- BiAlO3 (Cm, No. 8): MS2 (remark: doubtful: it includes the strain energy of another functional's geometry) ΔE_f -2.3 eV per atom
- HfCdNAs (R-3m, No. 166): HSE06 (remark: doubtful: it includes the strain energy of another functional's geometry) ΔE_f -0.8 eV per atom
- WV2Si6 (C222, No. 21): r2SCAN ΔE_f -0.4 eV per atom
- KTlS (P3m1, No. 156): SCAN+rVV10 ΔE_f -0.9 eV per atom
- Ti2Nb3N5 (P-6m2, No. 187): WC (remark: doubtful: it includes the strain energy of another functional's geometry) ΔE_f -1.7 eV per atom
- CaCo2SiGe (I4mm, No. 107): SevenNet-l3i5 (machine-learned potential) ΔE_f -0.6 eV per atom
- ZrPd4Pt4 (Cm): r2SCAN ΔE_f -0.5 eV per atom
- C2CdN2S2 (P21/c, No. 14): rVV10 ΔE_f 0.0 eV per atom [measured: C2CdN2S2 (phase not stated): formation enthalpy = 12.43 kcal/mol, or 0.077 eV/atom (298 K)]
- KBe4As3 (P4/mmm): r2SCAN ΔE_f -0.4 eV per atom
- CaMn2NP (Cmcm, No. 63): LDA (remark: doubtful: it includes the strain energy of another functional's geometry) ΔE_f -1.0 eV per atom
- CaVMnP2 (I-4m2, No. 119): LDA (remark: doubtful: it includes the strain energy of another functional's geometry) ΔE_f -0.8 eV per atom
- ordered Ti0.75Zr0.25Ru (Pmmm, No. 47): HSE06 ΔE_f -0.9 eV per atom
- La7In (Fm-3m): AM05 (remark: doubtful: it includes the strain energy of another functional's geometry) ΔE_f -0.1 eV per atom
- GaB2AlN3As (Pm, No. 6): SCAN (remark: doubtful: it includes the strain energy of another functional's geometry) ΔE_f -0.5 eV per atom
- Cs2AcLaSe3S (Pm): r2SCAN ΔE_f -2.1 eV per atom
- Cu3Pt (Pmm2): PBEsol ΔE_f -0.1 eV per atom [measured: Cu3Pt (Pm-3m): formation enthalpy = -43.19 kJ/mol (powder, direct synthesis calorimetry)]
- Y4Ga2Al (R-3m, No. 166): r²SCAN+SOC ΔE_f -0.5 eV per atom
- TiNi6P4 (P-6m2, No. 187): HSE06 (remark: doubtful: it includes the strain energy of another functional's geometry) ΔE_f -0.7 eV per atom
- Cs2CaTe2 (Ibam, No. 72): r2SCAN ΔE_f -1.5 eV per atom
- Ag4Si (I-42m, No. 121): SOGGA (remark: doubtful: it includes the strain energy of another functional's geometry) ΔE_f 0.1 eV per atom
- Mg6SiAl (P4/mmm, No. 123): PET-MAD-S 1.6 (machine-learned potential) ΔE_f 0.0 eV per atom
- Ti4RuCu (P4/mmm, No. 123): PET-OMat-S (machine-learned potential) ΔE_f -0.3 eV per atom
- Zr3In2Ga (P4/mmm): PET-OMat-S (machine-learned potential) ΔE_f -0.4 eV per atom
- TiSi2O6 (C2): LDA ΔE_f -3.2 eV per atom
- Ba2Ca2Ag4AsP3 (Cm): PET-MAD-S 1.6 (machine-learned potential) ΔE_f -0.9 eV per atom
- Sr2BeAs2 (Cmc21): HSE06 ΔE_f -1.0 eV per atom
- ordered Sn0.5Ge0.5Se2 (I-4, No. 82): LDA (remark: doubtful: it includes the strain energy of another functional's geometry) ΔE_f -0.2 eV per atom
- TiMo2CN2 (I4mm): TM ΔE_f -0.7 eV per atom
- ordered In0.25Ga0.5Al0.25Sb0.25P0.75 (Pm, No. 6): r2SCAN ΔE_f -0.4 eV per atom
- Mg3BN3 (magnesium boron nitride) (P4/mmm, No. 123), relaxed from Pmmm: PET-OMat-S (machine-learned potential) ΔE_f -0.9 eV per atom
- Cd4SSeTe2 (P-42m): PET-OMAD-S (machine-learned potential) ΔE_f -0.5 eV per atom
- WMoN (P2/m, No. 10): HSE06 (remark: doubtful: it includes the strain energy of another functional's geometry) ΔE_f -0.1 eV per atom